First-principles data

crystal; space group; case; method; remark; volume [Å³ per atom]; expt.
H4SnNCl3; R3; -; rev-vdW-DF2; -; 18.9; -
C18H8N4O2; C2/m; -; vdW-DF3-opt2; -; 9.4; volume 10.04 Å³/atom (296 K, diffraction)
BaSrCa2Zn2N4; Amm2; -; r²SCAN; -; 18.7; -
Ti2WMoCo8; P3m1; -; EAM (force field); -; 13.0; -
Hf3SnO8; P-4m2; -; GGA-PBEsol; -; 11.1; -
SiSTe; P2/m; -; LDA; -; 22.1; -
Hg2GeSiAs4; Aem2; -; PET-OMAD-S (machine-learned potential); -; 24.7; -
TiRhCu; Cmcm; -; r²SCAN; -; 13.7; -
scheelite-type BaWO4; I4_1/a; -1.2% uniaxial strain along [001]; GGA-PBEsol; -; 16.5; -
NaBa2O6At; Fm-3m; -; GGA-PBEsol; -; 15.1; -
FeCo5Au2N2; I4/mmm; -; r²SCAN; -; 11.3; -
Mg2Ga; P-62c; -; PET-OMat-S (machine-learned potential); doubtful; 20.2; volume 20.15 Å³/atom (diffraction)